crystal; symmetry; system; experiment; functional; remark; result
ordered Sn0.5Ge0.5O2; P21212; -; -; PBE; -; formation energy -1.56 eV per atom
orthorhombic MgGeN2; Pna21; +2% axial strain in the [010] direction; "MgGeN2 (Pna21): a = 5.502, b = 6.625, c = 5.184 Å (293 K, powder XRD, on the paper's own axes); unstrained MgGeN2 (Pna21): density 4.41 g/cm³ (X-ray density, X-ray powder diffraction)"; PBEsol; -; "lattice parameter a 5.454 Å; unit-cell parameter b 6.752 Å; c-axis length 5.147 Å; mass density 4.378 g/cc; mean NN distance 1.918 Å; shortest Ge–X distance (X in the first shell) 1.858 Å"
YScInN3; P3m1; -; -; AM05; doubtful; hole effective mass mh* harmonically averaged over directions 0.423 m_0
Na2V3Cl8; R-3m; -; -; PBE; not the ground state; formation energy -1.39 eV per atom